Simulation summary

1. CdLiNbPt (F-43m, no. 216): DFT-HSE06 calculated band gap 1.03 eV
2. Mg₃Rh₄Ti (R-3m, no. 166): DFT-r2SCAN calculated band gap 0.00 eV
3. Si₄Ti₃Zr (Cm, no. 8), +2% uniaxial strain along [100], other dimensions held: DFT-HSE06 calculated band gap 0.00 eV
4. Ir2ZnGe (P4/mmm): r2SCAN-L calculated band gap 0.00 eV
5. AlB₃Ga₂N₂P₄ (Cm, no. 8): DFT-PBEsol (remark: doubtful: the gap is so narrow that the bands may be crossed or inverted) calculated band gap 0.08 eV
6. Al₂As₄Sr₃ (C2/c, no. 15): DFT-HSE06 calculated band gap 1.80 eV
7. Ge₅Pb₃ (Amm2, no. 38), +2.25% biaxial strain in the (010) plane, other dimensions held: HSEsol+SOC calculated band gap 0.00 eV
8. ZnTiF6 (R-3): DD-r2SCANH+SOC calculated band gap 9.47 eV
9. ε-InSe, +1.5% uniaxial strain along [11-20]: HSE06+D3 calculated band gap 1.10 eV [experimental value: unstrained InSe (P-6m2): band gap = 1.31 eV (4 K, near-band-edge photoluminescence peak)]
10. SrCu2Ag3 (R3m): DFT-HSE06 calculated band gap 0.00 eV
11. Sc2AsSe (C2/m): DFT-PBEsol calculated band gap 0.00 eV
12. SiP (P-3m1), +1% biaxial strain in the (0001) plane: r2SCAN50 calculated band gap 3.01 eV [experimental value: unstrained SiP (Cmc21): band gap = 1.71 eV]
13. LaPdGaAl2 (Imm2): WC calculated band gap 0.00 eV
14. fluorite-type PtSn2 (Fm-3m), -1.2% biaxial strain in the (110) plane: WC calculated band gap 0.00 eV
15. CuAl2AsS2 (I-4m2): GW (G0W0 from r2SCAN) calculated band gap 1.73 eV
16. NaPRb₂ (P6₃/mmc, no. 194), -0.75% biaxial strain in the (0001) plane: DD-RSH-CAM calculated band gap 1.17 eV